First-principles data

| Crystal | Symmetry | Functional | Isotropic shear modulus [GPa] | Isotropic Young's modulus [GPa] | Isotropic Poisson's ratio | Elastic constant C11 [GPa] | Elastic constant C12 [GPa] | Elastic constant C13 [GPa] | experiment |
|---|---|---|---|---|---|---|---|---|---|
| zinc blende GaP | F-43m | rev-vdW-DF2 | 51.1 | 126 | 0.232 | 126 | 54.4 | 54.4 | shear modulus = 56.5 GPa, Young's modulus = 140 GPa, Poisson's ratio = 0.31 (single crystal), C11 = 140.5 GPa (cubic), C12 = 62.53 GPa (zincblende, single crystal, 300 K, n-type, 1-8e16 cm-3) |
| thiospinel ZnCr2S4 | - | r2SCAN+D4 | 47.3 | 122 | 0.295 | 148 | 75.2 | 75.2 | - |
| rock-salt SrO | Fm-3m | r2SCAN | 59.9 | 148 | 0.237 | 184 | 48.9 | 48.9 | shear modulus = 58.7 GPa (300 K, Hill average of single-crystal elastic constants), Young's modulus = 143 GPa (cubic, 293 K, polycrystal average from single-crystal data), Poisson's ratio = 0.21 (cubic, polycrystal, 293 K), C11 = 160.1 GPa (rock salt, single crystal), C12 = 45 GPa (NaCl type, single crystal, 298 K, adiabatic) |
| skutterudite CoAs3 | - | PBE+D3 | 90.2 | 218 | 0.210 | 265 | 55.5 | 55.5 | - |
| Bi2MnTe4 | R-3m | optB86b-vdW | 19.1 | 48.0 | 0.261 | 66.6 | 22.3 | 22.8 | - |
| FeCr2O4 | Fd-3m | rVV10 | 55.8 | 152 | 0.359 | 230 | 154 | 154 | shear modulus = 104.9 GPa (chromite, spinel, single crystal, 298 K), C11 = 322 GPa (chromite, spinel, single crystal, 298 K), C12 = 143.7 GPa (chromite, single crystal, 298 K) |
| CaSnO3 | Pnma | r2SCAN+D4 | 90.0 | 229 | 0.274 | 308 | 104 | 124 | shear modulus = 88 GPa (powder, ultrasonic interferometry) |
| Re2P | Pnma | r2SCAN | 196 | 488 | 0.243 | 673 | 214 | 203 | - |
| gadolinium gallium garnet (Gd3Ga5O12) | - | optB86b-vdW | 79.4 | 205 | 0.290 | 263 | 112 | 112 | shear modulus = 88 GPa (garnet, single crystal, average from measured elastic constants, Brillouin scattering), Young's modulus = 222 GPa (garnet), Poisson's ratio = 0.28 (garnet, single crystal, average from measured elastic constants, Brillouin scattering), C11 = 285.7 GPa (garnet, single crystal, 293 K), C12 = 116 GPa (garnet) |
| hexagonal WC | P-6m2 | revTPSS | 298 | 719 | 0.205 | 735 | 244 | 183 | shear modulus = 265 GPa, Young's modulus = 717 GPa (fiber or wire), Poisson's ratio = 0.22 (hexagonal), C11 = 720 GPa (single crystal), C12 = 254 GPa (single crystal, ultrasonic pulse-echo), C13 = 267 GPa (single crystal) |
| wurtzite BeO | P63mc | r2SCAN+D3 | 169 | 408 | 0.204 | 470 | 129 | 89.1 | shear modulus = 161.8 GPa (bromellite, ultrasonic), Young's modulus = 345 GPa, Poisson's ratio = 0.201 (isotropic average of measured elastic constants), C11 = 460.6 GPa (wurtzite, single crystal, 298 K, adiabatic), C12 = 126.5 GPa (wurtzite, 298 K, ultrasonic), C13 = 88 GPa (bromellite) |
| monoclinic As2Te3 | - | LAK | 9.81 | 24.9 | 0.271 | 24.7 | 7.8 | 8.6 | - |
| orthorhombic CsPbBr3 | Pnma | HSEsol | 7.16 | 19.1 | 0.335 | 31.0 | 12.2 | 18.0 | Young's modulus = 15.8 GPa |
| Na2Mg(CO3)2 | R-3 | BEEF-vdW | 35.0 | 88.1 | 0.259 | 159 | 36.8 | 22.5 | - |
| cubic SnTe | - | LAK | 26.0 | 62.6 | 0.204 | 96.5 | 4.7 | 4.7 | shear modulus = 20.8 GPa (isotropic average of measured elastic constants), Young's modulus = 51.2 GPa (ultrasonic pulse echo), Poisson's ratio = 0.3 (ultrasonic pulse echo), C11 = 109.3 GPa (298 K), C12 = 2.1 GPa (cubic, 293 K) |
| forsterite (Mg2SiO4) | - | vdW-DF3-opt2 | 79.0 | 195 | 0.237 | 193 | 68.6 | 64.3 | shear modulus = 81.6 GPa (300 K, isotropic average), Young's modulus = 201 GPa (orthorhombic, polycrystal, 293 K, isotropic average from single-crystal data), Poisson's ratio = 0.247 (forsterite, polycrystal, 298 K, nonporous synthetic aggregate) |